formula	space group	system	method	average volume per atom [A^3/atom]	expt.
Ta2NbCN2	No. 187	-	r²SCAN	11.0	-
alpha-LiGaO2	R-3m	-	GGA-PBE	9.2	LiGaO2 (Pna21): volume = 10.75 Å³/atom (diffraction)
KLiBr2	No. 123	-	PBE+D3	29.6	-
Ta	No. 229	-	r²SCAN	18.2	volume = 18.06 Å³/atom (diffraction)
SiC	No. 194	-	DFT-LDA	8.2	SiC (R3m): volume = 10.36 Å³/atom (diffraction)
ScIn2GaN4	No. 166	-	GGA-PBEsol	11.4	-
alpha-Sc	-	-	r²SCAN	25.0	volume = 25.00 Å³/atom (diffraction)
BaGaSiH	P3m1	-	GGA-PBEsol	19.9	volume = 21.11 Å³/atom (diffraction)
fluorite-type HgF2	-	uniaxially strained by -0.8% along [111]	GGA-PBEsol	14.2	unstrained HgF2 (Fm-3m): volume = 14.17 Å³/atom (diffraction)
Os	P63/mmc	-	r²SCAN	14.0	volume = 13.99 Å³/atom (diffraction)
Al3NP2	No. 156	biaxial ε∥ = +1.6%, (11-20) plane	r²SCAN	17.2	-
InAu2Sb	No. 187	-	PET-MAD-S 1.6 (machine-learned potential)	22.6	-
CaMg2Bi2	No. 164	-	GGA-PBEsol	29.5	volume = 29.57 Å³/atom (173 K, diffraction)
SrCa3O4	No. 221	-	DFT-LDA	14.0	-
T2-MgAl2C2	P-3m1	-1% uniaxial strain along [11-20]	GGA-PBE	11.5	unstrained MgAl2C2 (P-3m1): volume = 11.49 Å³/atom (298 K, diffraction)
wurtzite InSb	-	relaxed from Cmc2_1	GGA-PBEsol	34.7	InSb (F-43m): volume = 33.98 Å³/atom (diffraction)
Na3As-type Li3P	-	biaxial ε∥ = -1%, (11-20) plane	r²SCAN	14.5	unstrained Li3P (P63/mmc): volume = 14.63 Å³/atom (167 K, diffraction)
scheelite-type BaWO4	I41/a	-	GGA-PBEsol	16.4	-
cubic diamond (C)	-	biaxial ε∥ = -1.6%, (001) plane	GGA-PBEsol	5.5	unstrained C (Fd-3m): volume = 5.67 Å³/atom (313 K, diffraction)
FeSi-type RuSi	-	-	GGA-PBEsol	12.9	-
orthorhombic OsB2	No. 59	-	r²SCAN	9.1	volume = 9.18 Å³/atom (diffraction)
β-cristobalite SiO2	I-42d	-1.5% biaxial strain in the (110) plane	PET-OMAD-S (machine-learned potential)	14.8	unstrained SiO2 (P3121): volume = 12.58 Å³/atom (diffraction)
LuTiRu2	No. 225	-	PET-OMAD-S (machine-learned potential)	15.8	-
Pb2TeSe	No. 123	-	PET-OMAD-S (machine-learned potential)	31.1	-
MgZn2O3	P3m1	+1.5% uniaxial strain along [0001]	SevenNet-0 (machine-learned potential)	12.5	-
BeTe	No. 216	biaxial ε∥ = +1.6%, (001) plane	PET-MAD-S 1.6 (machine-learned potential)	23.1	-
sphalerite-type CdTe	-	biaxial ε∥ = +0.5%, (001) plane	Stillinger-Weber (force field)	34.1	unstrained CdTe (F-43m): volume = 34.01 Å³/atom (diffraction)
wurtzite BeS	P63mc	-	GGA-PBE	14.5	-
CdZn2S3	No. 119	-	PET-OMat-S (machine-learned potential)	22.0	-
lime (CaO)	-	pressurized to 20 GPa	rigid-ion Morse (force field)	12.1	CaO (Fm-3m) at ambient pressure: volume = 13.97 Å³/atom (293 K, diffraction)
HfNb3B8	No. 191	-	PET-OMAD-S (machine-learned potential)	9.2	-
rock-salt PbS	-	biaxial ε∥ = +3%, (001) plane	LAK	29.8	unstrained PbS (Fm-3m): volume = 25.91 Å³/atom (150 K, diffraction)